crystal  symmetry  case  functional  remark  result  measured
trigonal SnGe  P3m1  -  MACE-MPA-0 (machine-learned potential)  -  frequency of the lowest Γ-point optical mode (negative values denote imaginary frequencies) 34.73 cm⁻¹  -
tetragonal Zr2TiAu  P4/mmm  -  r2SCAN  without LO-TO splitting  maximum zone-center phonon frequency (no LO-TO splitting) 239 cm⁻¹  -
NaCl-type lanthanum monoxide  -  (001) biaxial strain, ε∥ = +3%, ε⊥ = 0  PBEsol  -  computed band gap Eg 0.00 eV  unstrained LaO (NaCl type, Fm-3m): band gap 0 eV (metallic, no gap)
cubic NbRu2  Fd-3m  -  SG4  -  frequency of the lowest Γ-point optical mode (negative values denote imaginary frequencies) -118.7 cm⁻¹  -
cubic Nb4Rh4Sn3Sb  P-43m  (111) plane strained biaxially by -1%  r2SCAN  -  frequency of the lowest Γ-point optical mode (negative values denote imaginary frequencies) 73.45 cm⁻¹  -
rhombohedral Ge3Sc2SeTe5  R3m  -  HSE03  -  computed band gap Eg 0.00 eV  -
rhombohedral Ca2Pd3As  R-3m  -  TM  -  formation energy per atom -0.73 eV atom⁻¹  -
BeCd3Se2Te2  Pmm2  -  PBEsol  -  conduction-band effective mass 0.09 m_0  -
hexagonal ditungsten nitride (W2N)  P63/mmc  (0001) biaxial strain, ε∥ = +1.6%, ε⊥ = 0  r2SCAN  -  frequency of the lowest Γ-point optical mode (negative values denote imaginary frequencies) 19.20 cm⁻¹  -
clausthalite (lead selenide)  -  under an applied pressure of 6 GPa  PBEsol  -  atomic volume 25.8 A^3/atom  PbSe (Fm-3m) at ambient pressure: volume 28.71 Å³/atom (diffraction)
orthorhombic Mg5HgO6  Amm2  -  BLYP+D3(BJ)  -  harmonic average of the effective mass of holes over crystal directions 1.633 m_0  -
tetragonal Hg5Cu  P4/mmm  -  rVV10  doubtful: it includes the strain energy of another functional's geometry  formation energy per atom 0.15 eV atom⁻¹  -
half-Heusler HfIrBi  F-43m  -  LDA  -  atomic volume 21.1 A^3/atom  -
orthorhombic Ga3BNSb3  Amm2  -  vdW-DF2  -  frequency of the lowest Γ-point optical mode (negative values denote imaginary frequencies) 53.20 cm⁻¹  -
cubic palladium (Pd)  Fm-3m  +1.2% [110] uniaxial strain  rSCAN  -  density of states within about 0.2 eV of the Fermi energy 2.161 states/eV per atom; Fermi-surface average of vF 2.926 10⁵ m/s; directionally averaged bare plasma frequency 7.295 eV; directionally averaged resistivity–mean free path product 4.448 10⁻¹⁶ Ω m²; E_strain 0.744 meV atom⁻¹; uniaxial normal stress (compression negative) 1.231 GPa  unstrained Pd (Fm-3m): plasma energy 6.5 eV (crystalline, Drude fit)
tetragonal Ni5Au  P4/mmm  -  MACE-MPA-0 (machine-learned potential)  without LO-TO splitting  maximum zone-center phonon frequency (no LO-TO splitting) 248 cm⁻¹  -